DFT-r2SCAN predicts that LiGe3SbTe5 (space group R3m) has a crystallographic density Dx of 5.82 g/cm^3 and a cohesive energy of 2.92 eV atom⁻¹.
Meep, on r2SCAN+U with the gap of HSE06 gives TaVO₄ (space group I4₁md, No. 109) a wire-grid PER at 365 nm of 4.1 dB and a WGP transmittance at 365 nm of 85 %.
DFT-PBEsol gives InAl2N3 (space group Cmc21) a total magnetic moment per atom of 0.00 μB per atom.
DFT-r2SCAN gives the (100) surface of MnNi₇ (space group Fm3̄m, No. 225) a surface energy σ of 2.48 J/m2.
DFT-r2SCAN gives Ca2PrRh (space group Pnma) a crystallographic density Dx of 4.44 g/cm^3, an energy relative to competing phases of 27 meV per atom and a density of states at the Fermi level of 0.56 per eV per atom.
rev-vdW-DF2 gives HfCu (space group Cmcm, No. 63) a total magnetic moment per atom of 0.00 μB per atom.
DFT-r2SCAN gives La₂Rh₆B (space group Fm3̄m, No. 225) an average volume per atom of 16.2 Å^3/atom.
r2SCANh gives BaMg₃TiN₄ (space group Cm, No. 8) a ΔEf of -1.21 eV atom⁻¹.
anisotropic Eliashberg theory in r2SCAN gives Nd₂MgGe₂ (space group P4/mbm, No. 127) a Tc within anisotropic Migdal-Eliashberg theory at the r2SCAN level of 0.0 K.
DFT-r2SCAN gives the (101̄) surface of WSeCl₃ (space group C2/m, No. 12) a surface energy σ of 0.05 J/m2.
r2SCAN, with independent particles gives Sc₃As₂ (space group Pnma, No. 62) an optical constant k of the film at 248 nm of 2.08 and a Re(ñ) of the film at 248 nm of 2.23.
DFT-HSE06 gives Li₂PbGeS₄ (space group I4̄2m, No. 121) an ω_max(Γ) in HSE06 without LO-TO splitting of 399 cm⁻¹, an IR intensity of the strongest mode (HSE06) of 1427 km/mol per formula unit, a ΣI_IR/V (all modes, HSE06) of 23.05 km/mol per Å³, a HSE06 intensity of the strongest IR band as a share of the total IR intensity of 37 % and a ν (strongest IR line, HSE06) of 373 cm⁻¹.
r2SCAN+rVV10 gives the (011̄2) surface of InF₃ (indium fluoride) (space group R3̄c, No. 167) a surface energy σ of 0.91 J/m2.
G0W0@r2SCAN gives Li3AgGe (space group Cmcm) a G0W0 electron lifetime at 2 eV of 5.6 fs, a mean free path for inelastic scattering of 2 eV electrons at the G0W0 level of 4.0 nm, a mean free path for inelastic scattering of 5 eV electrons at the G0W0 level of 1.7 nm, an inelastic lifetime τ of 2 eV holes in the G0W0 approximation of 2.9 fs and a hole IMFP at 2 eV (G0W0) of 1.6 nm.
DFT-r2SCAN predicts that the (001) surface of LuRu₂Si₂ (space group I4/mmm, No. 139) has an electron work function of 2.69 eV.
DFT-HSE06 gives Bi₄MgO₉ (space group P2/c, No. 13) a largest principal value of the lattice thermal conductivity tensor at room temperature (HSE06, phonon BTE) of 1.42 W/(m K).
r2SCAN+U predicts that NdMnO₄ (space group I4₁/amd, No. 141) (remark: 4f moments left out) has a maximum local moment m_max of 1.53 μ_B, a volume magnetization μ0M of 0.00 T and an E(lowest non-FM order) − E(FM) of -5 meV per magnetic atom.
rev-vdW-DF2 gives Ge₂Te₃ (space group P3̄1m, No. 162) a total magnetic moment per atom of 0.00 μB per atom.
DFT-PBEsol gives chalcopyrite copper gallium telluride (temperature: 300) a κL along the c axis at room temperature from the phonon BTE with PBEsol of 12.89 W/(m K). When it is measured, the thermal conductivity is 6.7 W/(m K) (300 K, less the electrons' part, lattice part).
isotropic Eliashberg theory in r2SCAN gives Pd₃Se₂ (space group R32, No. 155) a Tc (isotropic Migdal–Eliashberg) of 0.0 K.
DFT-r2SCAN predicts that Sr₃ZnO (space group Pm3̄m, No. 221) has a G-modulus of 16 GPa and an elastic modulus (E) of 43 GPa.
DFT-r2SCAN predicts that the (100) surface of Nb₅Ir (space group Cmmm, No. 65) has an electron work function of 4.42 eV.
DFT-r2SCAN gives Pr₄GaSe₃ (space group Pm3̄m, No. 221) a G-modulus of 42 GPa and an elastic modulus (E) of 106 GPa.
r2SCAN+rVV10 predicts that the (11-24) surface of Sr3(BO3)P (space group P63/mmc) has a surface energy σ of 1.04 J/m2.
DFT-r2SCAN gives Ag8Al (space group I4/mmm) a theoretical band gap Eg of 0.00 eV.
DFT-r2SCAN predicts that ScAlCO (space group R3̄m, No. 166) has a crystallographic density Dx of 3.58 g/cm^3, an energy relative to competing phases of 15 meV per atom and a cohesive energy of 6.43 eV atom⁻¹.
DFT-r2SCAN predicts that the (010) surface of Mg2GeSiN4 (space group Pmn21) has a surface energy σ of 1.54 J/m2.
DFT-r2SCAN gives FeCo₂ (space group I4/mmm, No. 139) a G-modulus of 120 GPa and an elastic modulus (E) of 300 GPa.
r2SCAN+rVV10 gives the (112) surface of ordered ZnTe₀.₅Se₀.₅ (space group P4̄m2, No. 115) an E_vac − E_VBM of 5.61 eV.
DFT-r2SCAN gives CdZn2Te3 (space group Cc) a phononic thermal conductivity κph parallel to the crystallographic a axis at room temperature from the BTE at the r2SCAN level of 6.24 W/(m K), a phonon thermal conductivity along b at room temperature from r²SCAN Boltzmann transport calculations of 5.60 W/(m K), a lattice contribution to the c-axis thermal conductivity at room temperature from Boltzmann transport theory at the r2SCAN level of 6.03 W/(m K), a cutoff MFP giving half of the total lattice thermal conductivity at room temperature by the BTE with the r2SCAN meta-GGA of 171.8 nm, an isotope-pure κph at room temperature, averaged over directions (BTE, r2SCAN) of 6.08 W/(m K) and a four-phonon contribution to the total scattering rate of heat-carrying phonons at room temperature (BTE, r2SCAN) of 16.8 %.
DFT-r2SCAN predicts that the (011) surface of CaTi₂SnO₆ (space group Amm2, No. 38) has a surface energy σ of 0.95 J/m2.
r2SCANh predicts that SrNb₆O₁₆ (space group Cm, No. 8) has a static relative permittivity of 39.0.